DFT results

rubidium iridium germanide RbIr<sub>4</sub>Ge<sub>3</sub> [P4/mmm, #123] by DFT-r2SCAN → cell volume per atom 20.2 Å³/atom
zirconium telluride Zr<sub>5</sub>Te<sub>2</sub> [I4/mmm, #139] by r2SCAN+D4 → cell volume per atom 25.1 Å³/atom
platinum tin selenide Pt<sub>7</sub>Sn<sub>3</sub>Se<sub>12</sub> [Pm, #6] by DFT-r2SCAN → cell volume per atom 24.3 Å³/atom
TbNi2H6 [P4/mmm] by DFT-r2SCAN → average screening-induced shift of the nickel 2p3/2 level -0.22 eV
platinum zinc indium silicide Pt<sub>4</sub>ZnInSi [P4/mmm, #123] by a learned potential, on a structure that the potential relaxed and DFT didn't → V<sub>MLIP</sub> (MLIP-relaxed geometry, not DFT-relaxed) 15.36 Å³/atom, MLIP formation energy (MLIP-relaxed structure, no DFT relaxation) -0.565 eV/atom, machine-learned force field energy above the hull of competing phases (MLFF-optimised geometry, not optimised by DFT) 51 meV per atom
Ge3 La5 N1 [P6<sub>3</sub>/mcm, #193] by r2SCAN+rVV10 → total magnetic moment per atom 0.00 μB per atom
strontium carbide SrC<sub>5</sub> [Cmmm, #65] by DFT-r2SCAN → heat of formation -0.02 eV/atom
Al1 Ga3 K4 O16 Si4 [I-4, #82] by PBEsol, for one domain at 0 K → magnitude of the longitudinal piezoelectric coefficient d<sub>33</sub> along c 0.0 pC/N
Ba2 F1 Ga2 H9 [R3, #146] by DFT-r2SCAN → cell volume per atom 13.3 Å³/atom
Cl2 Li1 S1 Sb1 [Cmcm, #63] by r2SCAN+rVV10 → total magnetic moment per atom 0.00 μB per atom
Ba2 Cs2 H3 N1 [R-3m, #166] by r2SCAN+rVV10 → calculated density 4.43 g cm⁻³, formation energy with respect to competing phases 56 meV per atom, cohesive energy of the solid 2.71 eV/atom
Ir-Zn-Al compound Ir<sub>2</sub>ZnAl [Fm-3m, #225] by DFT-r2SCAN → cell volume per atom 13.4 Å³/atom
Ag1 As1 S1 [Pnma, #62] by r2SCAN+D4 → cell volume per atom 23.0 Å³/atom
CsSnCl3 [R3m] by DFT-r2SCAN → minimum direct band gap in r2SCAN (starting point of the model) 1.40 eV; vs experiment: CsSnCl3 (cubic perovskite, Pm-3m): band gap = 2.83 eV (powder, 300 K, UV-visible diffuse reflectance)
AcGaO3 [I4/mcm] by DFT-r2SCAN → heat of formation -2.96 eV/atom
B1 O4 Sc1 Sr1 [Pnma, #62] by DFT-r2SCAN → calculated density 3.93 g cm⁻³, formation energy with respect to competing phases 31 meV per atom, cohesive energy of the solid 6.65 eV/atom